DFT results

rev-vdW-DF2 predicts that sulfurous oxychloride (SOCl$_2$) [P2$_1$/c] (at p = 4 GPa) (remark: doubtful) has a hole mass (harmonic mean over directions) of 2.642 m_e.
r2SCAN gives Cs3SO4Cl [P-43m] (remark: doubtful) a hole mass (harmonic mean over directions) of 5.686 m_e.
PBEsol predicts that CuAuK$_2$Se$_2$ [C2/m] (biaxial ε$_∥$ = -0.75%, (010) plane) has a hole mass (harmonic mean over directions) of 0.344 m_e, an energy relative to the unstrained cell of 0.708 meV/atom and a mean in-plane stress, positive in tension of -0.446 GPa.
PBEsol predicts that barium magnesium tetrafluoride (BaMgF$_4$) [Cmcm] (+2% axial strain in the [010] direction) (remark: doubtful: two programs disagree under PBEsol) has a hole mass (harmonic mean over directions) of 6.180 m_e.
r2SCAN+D3(BJ) gives SiI$_3$F [Pnma] (at p = 4.5 GPa) (remark: doubtful) a hole mass (harmonic mean over directions) of 0.841 m_e.
r2SCAN+D3(BJ) predicts that elemental sulfur (S) [C2/c] has a hole mass (harmonic mean over directions) of 1.875 m_e.
AM05+U gives CsLaSe$_2$ [R-3m] a hole mass (harmonic mean over directions) of 0.629 m_e.
In the lab, unstrained TiS3 (P21/m) shows a hole mass of 0.95 m_e (along b, nano-ARPES). SCAN+rVV10 gives titanium trisulphide (TiS$_3$) [P2$_1$/m] (+1.5% [010]/[001] shear strain) (remark: doubtful) a hole mass (harmonic mean over directions) of 0.681 m_e.
r2SCAN+D3(BJ)-ATM predicts that C$_{10}$H$_8$N$_2$S$_2$ [P2$_1$/c] (at p = 2 GPa) (remark: doubtful) has a hole mass (harmonic mean over directions) of 1.125 m_e.
TASK gives BiCsSSe [R3m] ((0001) plane strained biaxially by +1.6%, remaining dimensions unchanged) a hole mass (harmonic mean over directions) of 1.173 m_e.
HSE06 predicts that AuPF6 [F-43m] (remark: doubtful) has a hole mass (harmonic mean over directions) of 3.380 m_e.
MGGAC gives C$_{10}$H$_6$Cl$_2$N$_2$S$_2$ [P-1] (at p = 2 GPa) a hole mass (harmonic mean over directions) of 4.435 m_e.
r2SCAN gives HgAu$_2$GeTe$_2$S$_2$ [C2] a hole mass (harmonic mean over directions) of 0.559 m_e.
r2SCAN predicts that karrooite (magnesium dititanate) (biaxial ε$_∥$ = -0.8%, (010) plane) has a hole mass (harmonic mean over directions) of 1.049 m_e, an energy relative to the unstrained cell of 1.585 meV/atom and a mean in-plane stress, positive in tension of -2.524 GPa.
Experiment gives unstrained ZnS (phase not stated) a hole mass of 0.57 m_e (weighted average). r2SCAN predicts that zinc monosulfide (ZnS) [P6$_3$mc] (+2.4% axial strain in the [11-20] direction) has a hole mass (harmonic mean over directions) of 0.556 m_e, an energy relative to the unstrained cell of 3.288 meV/atom and a uniaxial stress, positive in tension of 2.293 GPa.
r2SCAN+D3(BJ) predicts that monochlorogermane (GeH$_3$Cl) [Cmc2$_1$] (at p = 2 GPa) (remark: doubtful) has a hole mass (harmonic mean over directions) of 1.101 m_e.
rVV10 predicts that C$_3$H$_7$NO$_2$Se [P2$_1$2$_1$2$_1$] (remark: doubtful) has a hole mass (harmonic mean over directions) of 6.497 m_e.
r2SCAN+rVV10 predicts that NbVO$_5$ [P4/nmm] has a hole mass (harmonic mean over directions) of 2.180 m_e.
PBEsol gives MgCu2SiS4 [Pmn21] (-0.75% biaxial strain in the (100) plane) a hole mass (harmonic mean over directions) of 0.735 m_e, an energy relative to the unstrained cell of 0.877 meV/atom and a mean in-plane stress, positive in tension of -0.938 GPa.
r2SCAN+D3(BJ) predicts that C$_2$H$_8$N$_4$O$_3$ [P2$_1$/c] (at p = 1 GPa) (remark: doubtful) has a hole mass (harmonic mean over directions) of 3.485 m_e.
rSCAN predicts that Ga2TeSe [P-6m2] has a hole mass (harmonic mean over directions) of 0.248 m_e.
optB88-vdW gives BiHgBaCs [F-43m] a hole mass (harmonic mean over directions) of 0.379 m_e.
r2SCAN predicts that C$_4$H$_6$O$_2$ [Fdd2] (at p = 8 GPa) (remark: doubtful) has a hole mass (harmonic mean over directions) of 1.622 m_e.
r2SCAN predicts that MgSr$_4$Te$_5$ [I4/mmm] has a hole mass (harmonic mean over directions) of 0.439 m_e.
rVV10 gives C$_8$H$_4$N$_2$S$_2$ [P2$_1$/c] a hole mass (harmonic mean over directions) of 2.508 m_e.
MS0 predicts that C6H10Cl4N4Pt [P-1] (at 0.5 GPa) (remark: doubtful) has a hole mass (harmonic mean over directions) of 5.275 m_e.
PBEsol gives germanium(II) bromide (GeBr$_2$) [P6$_3$mc] (remark: doubtful) a hole mass (harmonic mean over directions) of 1.669 m_e.
WC gives BiScMg$_2$O$_6$ [R3] a hole mass (harmonic mean over directions) of 2.175 m_e.
PBEsol gives Zn$_3$Pb$_3$Se$_5$Te [P3m1] a hole mass (harmonic mean over directions) of 0.327 m_e.
r2SCAN gives SnCeBa$_2$O$_6$ [Fm-3m] (remark: doubtful) a hole mass (harmonic mean over directions) of 1.596 m_e.
TM predicts that V$_2$Ag$_2$MgBaO$_8$ [P-3] has a hole mass (harmonic mean over directions) of 2.186 m_e.
r2SCAN+D3(BJ) gives IrSeF [P3m1] a hole mass (harmonic mean over directions) of 0.684 m_e, a shear modulus (Hill average) of 35.41 GPa, a Young's modulus (Hill average) of 89.31 GPa, an elastic constant C11 of 195.7 GPa and an elastic constant C12 of 64.52 GPa.